chromium niobium vanadium nitride (CrNbVN₃) (P6̄2m)
functional: PET-OMat-S (machine-learned potential)
formation energy: -0.85 eV per atom

zinc-blende BP (F-43m), -4.5% uniaxial strain along [111]
functional: LDA
computed smallest direct gap: 2.908 eV
measured: BP (F-43m): smallest direct gap = 4.25 eV (film, photo- and electroreflectance)

tantalum vanadium sulfide (TaVS₅) (Pm), pressure: 10 GPa
functional: PBEsol
computed band gap: 0.00 eV

Al₄Sb₃Bi (P4̄m2)
functional: PBE+D4
hole mass (harmonic mean over directions): 0.144 m_e
shear modulus (Hill average): 29.11 GPa
Young's modulus (Hill average): 73.45 GPa
elastic constant C11: 95.98 GPa
elastic constant C12: 20.65 GPa

TiZrS₂Se₂ (P3m1)
functional: PBE+D3(BJ)
remark: doubtful
shear modulus (Hill average): 26.85 GPa
Young's modulus (Hill average): 65.34 GPa
elastic constant C11: 116.5 GPa
elastic constant C12: 28.56 GPa
elastic constant C13: 11.60 GPa
elastic constant C33: 47.65 GPa

Hf₂CN (R3̄m), biaxial ε_∥ = -3%, (0001) plane
functional: PET-MAD-S 1.6 (machine-learned potential)
volume: 11.6 Å³ per atom

InGa₅N₃Sb₃ (Cm)
functional: PBEsol
density: 6.161 g/cm³
mean distance to the nearest neighbour: 2.145 Å
lattice constant a: 18.97 Å
lattice constant b: 3.233 Å
lattice constant c: 7.776 Å
β of the conventional cell: 100.1 °

Pt-Ni-Al compound PtNiAl₃ (P3m1)
functional: revPBE
volume: 15.4 Å³ per atom

PbSi₂S (Cm), pressure: 4.5 GPa
functional: rev-vdW-DF2
density: 6.013 g/cm³
mean distance to the nearest neighbour: 2.400 Å
shortest distance from Si to its first shell of neighbours: 2.161 Å
longest distance from Si to its first shell of neighbours: 3.208 Å
change in volume: -17.52 %

NaMnO2 (P-1), -0.5% uniaxial strain along [001]
functional: vdW-DF
remark: doubtful: it includes the strain energy of another functional's geometry
energy relative to the unstrained cell: 0.546 meV/atom

hafnium titanium nitride (HfTi₂N₃) (P3̄m1)
functional: SevenNet-l3i5 (machine-learned potential)
elastic constant C44: 152.8 GPa
Poisson's ratio (Hill average): 0.289
longitudinal speed of sound in a polycrystal: 7.227 km/s
transverse speed of sound in a polycrystal: 3.934 km/s
elastic Debye temperature: 599.7 K

Ni-Fe compound Ni₃Fe (I4/mmm), biaxial ε_∥ = -2.4%, (001) plane
functional: PBEsol
density of states within about 0.2 eV of the Fermi level: 0.989 states/eV per atom
mean Fermi velocity: 2.408 10⁵ m/s
spin polarisation near the Fermi level: -66.88 %
largest spin moment on one atom: 2.717 μB
energy relative to the unstrained cell: 12.19 meV/atom
mean in-plane stress, positive in tension: -7.943 GPa
measured: unstrained Ni3Fe (phase not stated): ordered moment = 2.91 μB (for Fe)

Al₈Te₄Se₃S (P3m1)
functional: r²SCAN+D3(BJ)
electron effective mass: 0.58 electron masses

ordered Cd₀.₅Hg₀.₅Te (P3m1)
functional: MACE-MPA-0+D3(BJ) (machine-learned potential)
remark: without LO-TO splitting
highest zone-center phonon: 137 cm⁻¹

ordered Sn₀.₂₅Si₀.₇₅ (P4̄m2), biaxial ε_∥ = +1.5%, (001) plane
functional: PBE
strain normal to the (001) plane: -1.176 %

lanthanum arsenide (LaAs) (Fm3̄m), in the LaP lattice
functional: PBEsol
mean distance to the nearest neighbour: 2.987 Å
mean distance from the As site to its 6 nearest neighbours: 2.987 Å